tetragonal Fe$_7$Co$_3$PdNi$_3$ [P4mm] (+5.4% shear deformation between [001] and [100]) was studied in DFT-PBEsol, where its total magnetic moment per atom equals 1.83 μB per atom.

VMnFeGa [F-43m] (+3.6% uniaxial strain along [111]) was studied in DFT-PBEsol, where its total magnetic moment per atom equals 0.23 μB per atom. As measured, unstrained VMnFeGa (alloy, disordered L2_1-type Heusler, Fe/Mn mixed 50:50, Fm-3m) has a saturation moment per atom of 0.23 μB (5 K, isothermal magnetization).

Within DFT-HSE06, monoclinic Mn$_3$AsCl$_2$Br [Pm] (biaxial ε$_∥$ = -0.5%, (010) plane) is found to have a total magnetic moment per atom of 2.14 μB per atom.

Ru3Co3Ni [I4mm] (-3% biaxial strain in the (001) plane) was studied in DFT-r2SCAN, where its total magnetic moment per atom equals 1.11 μB per atom.

Within HSEsol, Sr3Fe2O4Br2 [I4/mmm] is found to have a total magnetic moment per atom of 0.73 μB per atom.

tetragonal CoPtNi$_3$Al$_5$ [P4mm] (P4mm ordered phase, 9% dissimilar pairs) was studied in DFT-PBEsol, where its total magnetic moment per atom equals 0.03 μB per atom.

Within DFT (LDA), tetragonal Zr$_2$FeIr [P4/mmm] is found to have a total magnetic moment per atom of 0.19 μB per atom.

Within SCAN, orthorhombic Mo$_2$IrCo$_5$ [Amm2] (+2.25% shear deformation between [010] and [100]) is found to have a total magnetic moment per atom of 0.49 μB per atom.

Within rVV10, trigonal Hf$_2$VS$_2$Se$_4$ [P$\bar{3}$m1] (+1.6% [0001] uniaxial strain) is found to have a total magnetic moment per atom of 0.12 μB per atom.

Zr2Mo2CrC5 [R3m] (-2% uniaxial strain along [0001]) was studied in DFT-PBEsol, where its total magnetic moment per atom equals 0.15 μB per atom.

Within DFT-PBEsol, Mn2CoMg [F-43m] (remark: not the ground state) is found to have a total magnetic moment per atom of 1.77 μB per atom.

Within DFT-PBEsol, hexagonal IrNi$_{11}$ [P$\bar{6}$2m] is found to have a total magnetic moment per atom of 0.67 μB per atom.

rhombohedral Hf$_2$MnCo$_3$ [R$\bar{3}$m] (biaxial ε$_∥$ = -1.5%, (0001) plane) was studied in DFT-PBEsol, where its total magnetic moment per atom equals 0.37 μB per atom.

Within DFT (LDA), RbMnAs [P4/nmm] is found to have a total magnetic moment per atom of 0.00 μB per atom.

Within DFT-PBEsol, trigonal La$_2$Co$_2$ZnCd [P$\bar{3}$m1] (at the lattice parameters of La$_2$Pd$_2$ZnCd) is found to have a total magnetic moment per atom of 0.04 μB per atom.

tetragonal CrPt$_7$ [I4/mmm] was studied in DFT-PBEsol, where its total magnetic moment per atom equals 0.30 μB per atom.

Within r2SCAN+rVV10, monoclinic Mn$_2$CoS$_2$O$_4$ [Cm] (-0.8% [010] uniaxial strain) is found to have a total magnetic moment per atom of 0.72 μB per atom.

Within optB86b-vdW, UFe2P2 [P4/nmm] is found to have a total magnetic moment per atom of 0.05 μB per atom.

Within SOGGA, BaCrF6 [R-3m] (spins alternating (10-10) planes) is found to have a total magnetic moment per atom of 0.00 μB per atom.

cubic Fe [Fm$\bar{3}$m] (up-up-down-down magnetic structure) was studied in AM05, where its total magnetic moment per atom equals 0.00 μB per atom. In the lab, Fe (Im-3m) shows a saturation moment per atom of 2.22 μB (magnetization).

Within DFT-HSE06, Cr3As2O8 [P-1] (on the lattice of Cu3As2O8) is found to have a total magnetic moment per atom of 0.92 μB per atom.

Within DFT-r2SCAN, tetragonal NpCuPO [P4/nmm] is found to have a total magnetic moment per atom of 0.76 μB per atom.

Within DFT-HSE06, In2Ga2ZnCuO8 [Pm] (-1% uniaxial strain along [010]) is found to have a total magnetic moment per atom of 0.07 μB per atom.

Within DFT-HSE06, CrAl5 [P-62m] is found to have a total magnetic moment per atom of 0.46 μB per atom.

Sr2CoZnO2S2 [P3m1] (on the lattice of Sr2CoZnO2Se2) was studied in DFT-HSE06, where its total magnetic moment per atom equals 0.38 μB per atom.

Within DFT-HSE06, Ca2MnO4 [I4/mmm] (remark: not the ground state) is found to have a total magnetic moment per atom of 0.43 μB per atom.

Within DFT-HSE06, orthorhombic VAu$_2$ [Cmcm] (-4.5% [100] uniaxial strain) (remark: doubtful) is found to have a total magnetic moment per atom of 0.00 μB per atom.

Ni5Co2Sn [I4/mmm] was studied in DFT-r2SCAN, where its total magnetic moment per atom equals 0.76 μB per atom.

Within DFT-PBEsol, monoclinic AgMnTiSe$_4$ [C2/m] (at the lattice parameters of AgMnTiS$_4$) is found to have a total magnetic moment per atom of 0.00 μB per atom.

Within DFT-PBEsol, rhombohedral MgLa$_2$MoO$_6$ [R$\bar{3}$] is found to have a total magnetic moment per atom of 0.20 μB per atom.

tetragonal SrCaFe$_2$O$_4$ [I4/mmm] was studied in DFT-r2SCAN, where its total magnetic moment per atom equals 0.91 μB per atom.

Within BEEF-vdW, orthorhombic CaFeSi$_2$ [Cmcm] is found to have a total magnetic moment per atom of 0.00 μB per atom.